According to r²SCAN, Cr2Nb2CN (P4mm) has a theoretical band gap of 0.00 eV.

At the MACE-MPA-0+D3(BJ) (machine-learned potential) level, Zn6SeTe5 (P3m1) shows a Voigt–Reuss–Hill shear modulus of 19.38 GPa, an E_Hill of 51.63 GPa, an elastic stiffness coefficient c11 of 78.67 GPa, an elastic stiffness coefficient c12 of 42.89 GPa, an elastic stiffness coefficient c13 of 30.13 GPa and an elastic stiffness coefficient c33 of 98.40 GPa.

According to PBE+D3(BJ), a 2D form of zinc chloride (ZnCl2) (R-3m) (1 layer) has an IP of 7.80 eV.

At the HSE06@PBE level, Pb3S2Se (Imm2) shows a theoretical band gap of 0.84 eV.

Measurements on bulk InSe (P63/mmc) find a band gap of 1.34 eV (single crystal, 17 K, optical absorption edge). According to HSE06@PBE, a 2D form of beta-InSe (P63/mmc) (2 layers) has a theoretical minimum direct band gap of 1.751 eV.

At the SevenNet-0 (machine-learned potential) level, the Ru-Fe compound RuFe2 (Fmmm) shows a ΔH_f of 0.17 eV atom⁻¹.

According to PBE, ZnCdSeTe(11-20) surface (R3m) (6.6 Å film) has an IP of 5.46 eV.

As measured, MgGeN2 (Pna21) has a band gap of 4.28 eV (film, optical transmittance). According to HSE06@PBE, the (100) surface of orthorhombic MgGeN2 (Pna21) (11.1 Å film) has a theoretical minimum direct band gap of 2.545 eV.

According to PBEsol, a (001) slab of hafnium zirconium silicide (HfZrSi2) (about 12 Å thick (on the ordered crystal's own axes), with Sc for the outermost Zr) has an electronic density of states near the Fermi level (within about 0.2 eV) of 0.606 states/eV per atom.

At the LDA level, wurtzite CdS(10-10) surface (7.1 Å film) (remark: doubtful: it includes the strain energy of another functional's geometry) shows a surface energy σ of 0.45 J/m².

Experiment gives TaTe4 (P4cc) a volume of 28.89 Å³/atom (diffraction). At the PBE level, tantalum telluride (TaTe4) (P4/mcc) shows a mean atomic volume of 31.1 Å^3/atom.

According to rev-vdW-DF2, the (11-20) surface of HfTaCN (R3m) (9.5 Å film) has an electronic density of states near the Fermi level (within about 0.2 eV) of 0.308 states/eV per atom.

According to LDA, a neutral In-on-Al antisite in In2GaAlO6 (R3) (40-atom cell) has a theoretical max. energy gap near E_F of 1.960 eV and a theoretical energy gap between occupied and unoccupied states of 1.960 eV.

In experiments on TiO2 (phase not stated), the ionisation energy is 7.3 eV. At the LDA level, the (100) surface of TiO2-II (Pbcn) (9.2 Å film) shows an IP of 7.97 eV.

According to PBEsol, the (100) surface plane of titanium vanadium oxide (TiVO4) (I-4m2) (7.5 Å film) has an electronic density of states near the Fermi level (within about 0.2 eV) of 0.395 states/eV per atom, a spin polarization near E_F of 70.58 % and a highest spin moment of any atom of 1.028 μB.

At the MACE-MPA-0+D3(BJ) (machine-learned potential) level, ScInO3 (R-3) shows a ΔH_f of -2.77 eV atom⁻¹.

According to PBEsol+D3, a 2D form of lead cadmium telluride (PbCdTe2) (R3m) (1 layer) (remark: doubtful) has a conduction band minimum below the vacuum level of 4.22 eV.

According to PBE, the (11-20) surface plane of Ag-Al compound AgAl (R-3m) (5.9 Å film) has an electronic density of states near the Fermi level (within about 0.2 eV) of 0.315 states/eV per atom.

According to SevenNet-0 (machine-learned potential), a neutral palladium vacancy defect in pyrite-type PdSe2 (24-atom cell, Pd-rich) has a ΔE_f of 0.91 eV.

At the PBEsol level, substitutional zinc on the aluminum site (4-fold site) in a sheet of copper aluminum sulfide (CuAl2S4) (1 in 8) shows a substitution energy of -0.26 eV.

When AlF3 (R-3c) is measured, the volume is 10.90 Å³/atom (diffraction). According to SevenNet-0 (machine-learned potential), cubic AlF3 has a mean atomic volume of 12.0 Å^3/atom.

According to GW (G₀W₀@PBEsol), AlScInYO6 (R3) has a theoretical band gap of 5.04 eV.

According to HSE06@PBE, PbGeO3(001) surface (C2/m) (6.7 Å film) has a conduction band minimum below the vacuum level of 3.77 eV.

At the PBEsol level, a neutral hafnium vacancy defect in hafnium gallium antimonide (Hf2GaSb3) (P-4m2) (24-atom cell, from the pure elements) shows a ΔE_f of 3.19 eV.